crystal & symmetry & system & experiment & functional & remark & result \\
\hline
rhombohedral NiAg & #166 & +0.5% uniaxial strain along [0001] & - & WC & - & computed VBM–CBM gap 0.00 eV \\
Cs2PtI6 & Fm-3m & on the lattice of Rb2PtI6 & - & PBEsol & doubtful: the gap is so narrow that the bands may be inverted & average electron effective mass 0.29 m_e \\
monoclinic WPtS2Se2 & #12 & - & - & rVV10 & - & average volume per atom 21.3 Å3/atom \\
TaNbN2 & P-6m2 & +1.5% biaxial strain in the (0001) plane & - & PET-MAD-S 1.6 (machine-learned potential) & - & E(ε) − E(0) 9.100 meV per atom; mean in-plane stress σ∥ (positive = tensile) 8.818 GPa \\
tetragonal CaCuSe2 & #123 & - & - & PBEsol & doubtful & electronic DOS in a window of about ±0.2 eV centered on the Fermi energy 0.303 states/eV per atom; average electron speed at the Fermi level 6.896 10⁵ m/s \\
In2GaP3 & P3m1 & - & - & PET-OMat-S (machine-learned potential) & - & G_VRH 34.40 GPa; E_Hill 87.16 GPa; elastic stiffness constant C11 111.5 GPa; elastic stiffness constant C12 39.28 GPa; elastic stiffness constant C13 32.63 GPa; elastic stiffness constant C33 129.0 GPa \\
NaSbO2 & R-3m & - & - & LDA+U & - & computed VBM–CBM gap 0.23 eV \\
orthorhombic W2PtNi & #47 & - & - & EAM (force field) & - & average volume per atom 15.2 Å3/atom \\
monoclinic HfWO4 & #7 & - & - & PBE & - & average distance from the W site to its 5 nearest neighbors 2.004 Å \\
RbKAs2F12 & P-1 & - & - & PBEsol & - & directionally averaged hole effective mass (harmonic mean) 5.352 m_e; G_VRH 6.30 GPa; E_Hill 16.05 GPa; Poisson's ratio (Hill) 0.274; polycrystalline longitudinal elastic wave velocity vl 2.426 km/s \\
B2 CuZr & - & - & - & revPBE & - & E_form -0.07 eV per atom \\
trigonal CdCu2O3 & #156 & - & - & r²SCAN & - & electronic DOS in a window of about ±0.2 eV centered on the Fermi energy 0.549 states/eV per atom; near-EF spin polarization -84.17 %; maximum local spin moment 0.618 Bohr magnetons \\
hexagonal Ta2Nb3N5 & #187 & - & - & PET-OMat-S (machine-learned potential) & - & E_form -1.17 eV per atom \\
rhombohedral GaSc3O6 & #146 & +2% biaxial strain in the (0001) plane, other dimensions held & - & r2SCAN+rVV10 & - & directionally averaged hole effective mass (harmonic mean) 1.231 m_e \\
tetragonal BaSrZr2O6 & #123 & +1.6% uniaxial strain along [100], other dimensions held & - & PBEsol & - & E(ε) − E(0) 3.488 meV per atom; uniaxial stress (tension positive) 4.863 GPa \\
rhombohedral Ga2TeSe & #160 & -0.75% biaxial strain in the (0001) plane & - & MACE-MPA-0+D3(BJ) (machine-learned potential) & - & E(ε) − E(0) 0.798 meV per atom; mean in-plane stress σ∥ (positive = tensile) -0.638 GPa \\
monoclinic Hf4SnO10 & #12 & - & - & PBEsol & - & E_form -3.19 eV per atom \\
HfTiSe2Te2 & - & sheet & - & PBE & - & electronic DOS in a window of about ±0.2 eV centered on the Fermi energy 0.309 states/eV per atom \\
Ti2NbVN4 & C2/m & - & - & GFN1-xTB (tight binding) & without LO-TO splitting & highest Γ-point phonon frequency 556 cm^-1 \\
monoclinic Mn3OF5 & #12 & - & - & PBE+U & - & average volume per atom 13.1 Å3/atom \\
trigonal LaScAl2O6 & #164 & - & - & r²SCAN & - & average electron effective mass 2.33 m_e \\
tetragonal Ga2Al3N5 & #119 & at 6 GPa & - & TPSS & doubtful & directionally averaged hole effective mass (harmonic mean) 0.638 m_e \\
tetragonal Ba2NbPbO6 & #123 & - & - & MACE-MPA-0 (machine-learned potential) & - & bulk modulus B0 110 GPa \\
monoclinic WMo3O12 & #6 & +2.4% biaxial strain in the (001) plane & - & r2SCAN+rVV10 & without LO-TO splitting & highest Γ-point phonon frequency 1057 cm^-1 \\
tetragonal ZrTiSe4 & #119 & +3% biaxial strain in the (001) plane & unstrained ZrTiSe4 (P2/m): volume 23.13 Å³/atom (diffraction) & PET-OMat-S (machine-learned potential) & - & average volume per atom 26.3 Å3/atom \\
tetragonal Ni5Zn2Al3 & #123 & - & - & r²SCAN & - & electronic DOS in a window of about ±0.2 eV centered on the Fermi energy 0.474 states/eV per atom \\
monoclinic Cd4SbB3O10 & #8 & -1% biaxial strain in the (010) plane & - & PBE & - & average electron effective mass 0.92 m_e \\
rhombohedral TiIn3O6 & #146 & - & - & PW91 & doubtful: it includes the strain energy of another functional's geometry & E_form -1.87 eV per atom \\
L10 AuCu & P4/mmm & - & formation enthalpy -18 kJ/mol (at 320 K, by liquid tin solution calorimetry) & MS2 & doubtful: it includes the strain energy of another functional's geometry & E_form -0.04 eV per atom \\
orthorhombic Pb2SnSSe2 & #71 & +1.5% uniaxial strain along [100] & - & r2SCAN+rVV10 & - & average volume per atom 27.4 Å3/atom \\
cubic Sc3InN4 & #221 & - & - & CHGNet 0.3.0+D3(BJ) (machine-learned potential) & - & average volume per atom 11.4 Å3/atom \\
monoclinic HfZrS4 & #10 & +4.5% shear strain between [010] and [100] & - & PBE+D3(BJ) & without LO-TO splitting & highest Γ-point phonon frequency 329 cm^-1 \\